First-principles data

With PBEsol+DMFT at 600 K, we obtain for BaCu₃O₄ (P4/mmm, #123) (double counting: following, kelvin: 600) a magnetic-ion character at the poorer band edge in DMFT, set to 0 if gapless or if a wide band determines the gap of 74 %.
Calculations on NbP₂Se₇ (R-3c, #167) with r²SCAN+rVV10 yield a crystal density of 4.34 g cm⁻³, an energy relative to the most stable decomposition products of 210 meV per atom, a cohesive energy per atom of 3.43 eV atom⁻¹ and a N(EF) of 0.55 per eV per atom.
With HSE06 hybrid DFT, we obtain for Au₃AlO₄ (Cccm, #66) a calculated bandgap of 0.6 eV.
With diffusion Monte Carlo on cohesion (with LDA's fixed nodes), we obtain for Al₂CO (I-42d, #122) a cohesive energy E_coh from diffusion quantum Monte Carlo of 5.77 eV atom⁻¹.
With r²SCAN+U, we obtain for TiWO₄ (P2/m, #10) (remark: not an altermagnet) a transport spin polarization for the optimal current direction of 0.00 %, a maximal altermagnetic spin-splitting energy of 0.00 eV and an average altermagnetic spin splitting of 0.000 eV.
Calculations on the Ti₂VAl(110) surface (Cmcm, #63) with r2SCAN meta-GGA yield a work function Φ of 4.1 eV.
With r²SCAN+rVV10, we obtain for PdGaS₃ (P4₂/m, #84) a crystal density of 3.95 g cm⁻³, an energy relative to the most stable decomposition products of 56 meV per atom and a cohesive energy per atom of 3.89 eV atom⁻¹.
With r2SCAN meta-GGA, we obtain for the V₉Mn₁₂InGa₂(103) surface (I4/mmm, #139) a surface energy of 1.9 J/m2.
Calculations on YInW₂N₆ (Pmc2₁, #26) with r2SCAN meta-GGA yield a crystal density of 8.85 g cm⁻³, an energy relative to the most stable decomposition products of 69 meV per atom and a cohesive energy per atom of 5.82 eV atom⁻¹.
Calculations on InAl₃O₆ (P4₂/mcm, #132) with r2SCAN meta-GGA yield a crystal density of 4.77 g cm⁻³, an energy relative to the most stable decomposition products of 176 meV per atom and a cohesive energy per atom of 5.79 eV atom⁻¹.
Calculations on SiO₂ (R-3, #148) with r²SCAN+rVV10 yield a mean atomic volume of 17 Å³/atom. Measurements on SiO2 (P3221) find a volume of 12.55 Å³/atom (diffraction).
Calculations on the ZrNb₃Mn₄Si₄(111) surface (Pm, #6) with r2SCAN meta-GGA yield a surface energy of 2.4 J/m2.
Calculations on Zr2IrSn (Pmn21) with r2SCAN meta-GGA yield a mean atomic volume of 21 Å³/atom.
With r2SCAN meta-GGA, we obtain for the MnFe(110) surface (Imma, #74) a surface energy of 2.4 J/m2.
Calculations on Fe3Pt4Cu (P4/mmm) with r2SCAN meta-GGA yield a crystal density of 15.18 g cm⁻³, an energy relative to the most stable decomposition products of 14 meV per atom, a cohesive energy per atom of 5.40 eV atom⁻¹ and a N(EF) of 0.51 per eV per atom.
With r²SCAN+U, we obtain for Fe₅In₃O₁₂ (P6₃/mmc, #194) a calculated minimum direct energy gap of 2.11 eV.